As measured, AlTi4N3 (P63/mmc) has a volume of 11.33 Å³/atom (diffraction). At the r2SCAN, at 300 K with vibrations level, 413 MAX phase AlTi4N3 shows a cell volume per atom of 11 Å³/atom. In the lab, CdS (P63mc) shows a volume of 25.12 Å³/atom (diffraction). At the r2SCANh level, wurtzite CdS (P63mc) shows a cell volume per atom of 25 Å³/atom. At the rev-vdW-DF2 level, copper aluminum ditelluride (CuAlTe2) (I-42d, #122) shows a cell volume per atom of 28 Å³/atom. In the lab, Cs2ZnGe3S8 (P21/c) shows a volume of 27.55 Å³/atom (293 K, diffraction). According to HSE, Cs2ZnGe3S8 (P21/c) (remark: it relaxed far from the starting structure) has a cell volume per atom of 30 Å³/atom. In experiments on Co2VGa (Fm-3m), the volume is 12.08 Å³/atom (diffraction). At the r2SCANh level, Co2VGa (Fm-3m) shows a cell volume per atom of 12 Å³/atom. As measured, Mn3O4 (I41/amd) has a volume of 11.21 Å³/atom (diffraction). At the GGA-PBE level, α-manganese(II,III) oxide shows a cell volume per atom of 11 Å³/atom. Measurements on TiOCl (Pmmn) find a volume of 17.06 Å³/atom (diffraction). At the BEEF-vdW level, TiOCl (Pmmn) shows a cell volume per atom of 18 Å³/atom. In experiments on GaN (P63mc), the volume is 11.52 Å³/atom (diffraction). According to rev-vdW-DF2, gallium nitride (GaN) has a cell volume per atom of 12 Å³/atom. When Na2SO3 (P-3) is measured, the volume is 13.10 Å³/atom (diffraction). At the PET-OMat (a learned potential that was trained on PBE), at its own relaxed structure and not DFT's level, sodium sulfite (Na2SO3) (P-3, #147) shows a cell volume per atom of 14 Å³/atom. Measurements on CuMnO2 (C2/m) find a volume of 11.38 Å³/atom (diffraction). At the r2SCAN+D4 level, monoclinic CuMnO2 shows a cell volume per atom of 11 Å³/atom. In the lab, Zr5Pb3 (P63/mcm) shows a volume of 23.04 Å³/atom (diffraction). According to r2SCANh, Zr5Pb3 (P63/mcm, #193) has a cell volume per atom of 23 Å³/atom. In experiments on CsYHgSe3 (Cmcm), the volume is 30.65 Å³/atom (153 K, diffraction). At the MS2 level, CsYHgSe3 (Cmcm, #63) shows a cell volume per atom of 32 Å³/atom. At the r2SCANh level, manganese aluminate spinel (Fd-3m, #227) shows a cell volume per atom of 10 Å³/atom. According to MACE-MPA-0 (a learned potential that was trained on PBE), at its own relaxed structure and not DFT's, Lu5In3 (P63/mcm, #193) has a cell volume per atom of 27 Å³/atom. According to vdW-DF3-opt2, EuCdGeSe4 (Ama2, #40) has a cell volume per atom of 27 Å³/atom. In the lab, Sn2S3 (Pnma) shows a volume of 23.28 Å³/atom (diffraction). According to HSE06+D3, ottemannite Sn2S3 (Pnma) has a cell volume per atom of 22 Å³/atom.